monoclinic BiSbSeTe2 [Cm, #8] (+4.5% biaxial strain in the (001) plane, other dimensions held) was studied in HSE06@PBE, where its computed min. direct gap equals 0.760 eV.
When ZrO2 (monoclinic, P21/c) is measured, the smallest direct gap is 5.3 eV (electron energy loss spectroscopy). cubic ZrO2 [Fm-3m, #225] was studied in PBE0@PBE, where its computed min. direct gap equals 6.344 eV.
Within rSCAN, AcN [P63mc] is found to have a computed min. direct gap of 1.000 eV.
When In0.5Ga0.5N (alloy, wurtzite, P63mc) is measured, the band gap is 1.75 eV (film, 295 K, optical absorption). Within HSE06@PBE, tetragonal ordered In0.5Ga0.5N [P-4m2, #115] (-3% biaxial strain in the (001) plane, other dimensions held) is found to have a computed min. direct gap of 1.428 eV.
Within PBEsol+D3(BJ), ilmenite-type LiAsO3 [R-3, #148] (+1.6% biaxial strain in the (0001) plane, other dimensions held) is found to have a computed min. direct gap of 3.465 eV.
Measurements on W0.5Mo0.5S2 (alloy, 2H, P63/mmc) at ambient pressure find a smallest direct gap of 1.94 eV (80 K, reflectance spectroscopy). Within B3LYP, hexagonal ordered W0.5Mo0.5S2 [P-6m2, #187] (at 4.5 GPa) is found to have a computed min. direct gap of 2.647 eV.
orthorhombic SnGeSi2O8 [Immm, #71] was studied in PBE+D3, where its computed min. direct gap equals 2.604 eV.
Within HSE06@PBE, monoclinic RbNaH2O2 [Pm, #6] (-3% uniaxial strain along [001]) is found to have a computed min. direct gap of 4.371 eV.